First-principles data

| Compound | Symmetry | expt. | Theory | Remark | Formation energy [eV per atom] |
|---|---|---|---|---|---|
| Li₂PbS₃ (lithium lead sulfide) | Imm2, no. 44 | - | LAK | doubtful: it includes the strain energy of another functional's geometry | -0.9 |
| intermetallic Fe₅Co₃ | R32, no. 155 | - | r2SCAN+rVV10 | - | 0.0 |
| Al₄As₅B | R3m, no. 160 | - | r2SCAN | - | -0.4 |
| monoclinic Ag₂CO₃ | - | formation enthalpy = -505.8 kJ/mol (powder, 298 K, standard thermochemical value) | HSE06 | doubtful: it includes the strain energy of another functional's geometry | -0.8 |
| Cs₂La₂SSe₃ | P3m1, no. 156 | - | WC | - | -2.0 |
| NbCrN (niobium chromium nitride) | P4/nmm, no. 129 | - | RPA@r2SCAN | - | -0.8 |
| intermetallic SrZrAu₂Zn₂ | P3̄m1, no. 164 | - | PET-OMAD-S (machine-learned potential) | - | -0.5 |
| CaCdSi (calcium cadmium silicide) | P6₃/mmc, no. 194 | - | r2SCAN | - | -0.4 |
| rhombohedral N₃Na | - | formation enthalpy = 21.7 kJ/mol, or 0.0562 eV/atom (298.15 K) | PET-OMAD-S (machine-learned potential) | - | -0.2 |
| Ra2MgF6 | I4/mmm | - | rSCAN | doubtful: it includes the strain energy of another functional's geometry | -4.0 |
| MgCdTe₂ (magnesium cadmium telluride) | I4̄2d, no. 122 | - | TPSS | doubtful: it includes the strain energy of another functional's geometry | -0.7 |
| intermetallic TaAgPd | Ama2, no. 40 | - | SevenNet-0 (machine-learned potential) | - | 0.0 |
| Au₂GeS₄Zn | I4̄2m, no. 121 | - | r2SCAN | - | -0.3 |
| BaFMgP | P4/nmm, no. 129 | - | PBEsol | - | -2.1 |
| intermetallic Ag₄Zn₂InGa | Cmmm, no. 65 | - | r2SCAN | - | 0.0 |
| chalcopyrite AgGaSe₂ | - | formation enthalpy = -0.6203 eV/atom (298 K, EMF) | PET-OMAD-S (machine-learned potential) | - | -0.4 |
| intermetallic MoCuNi₂ | I4̄m2, no. 119 | - | AM05 | - | 0.1 |
| Heusler Cu₂InZr | - | - | HSE06 | - | -0.3 |
| P8Se3S | P1 | - | vdW-DF3-opt1 | doubtful: it includes the strain energy of another functional's geometry | 0.0 |
| BeHg3TeS3 | R3m | - | PBEsol+D3 | - | -0.4 |
| Hf₂GaB₆ (hafnium gallium boride) | P6/mmm, no. 191 | - | MACE-MPA-0 (machine-learned potential) | - | -0.5 |
| Zr₂TiTe₆ (zirconium titanium telluride) | C2/m, no. 12 | - | revTPSS | doubtful: it includes the strain energy of another functional's geometry | -0.9 |
| PtNi5 | P4/mmm | - | MACE-MPA-0 (machine-learned potential) | - | 0.0 |
| BaCuInSi2 | I-4m2 | - | PET-OMat-S (machine-learned potential) | - | -0.2 |
| CsLuSeTe | R3m, no. 160 | - | PET-OMat-S (machine-learned potential) | - | -1.5 |
| PtSi₂ (platinum silicide) | Cmce, no. 64 | - | PBEsol | - | -0.4 |
| Ba2ZnAgN | P4/mmm | - | HSE06 | - | -0.2 |
| ZrIrPtZn | I-4m2 | - | PBEsol | - | -0.8 |
| intermetallic ZnYGaSn | Pmmm, no. 47 | - | r2SCAN | - | -0.5 |
| Pd2Ag2Al | I4/mmm | - | PET-MAD-S 1.6 (machine-learned potential) | - | -0.5 |
| intermetallic WRu₂Cu | P4/mmm, no. 123 | - | PBEsol | - | 0.2 |
| Sn₂Te₅ (tin telluride) | C2/m, no. 12 | - | PBEsol | - | -0.1 |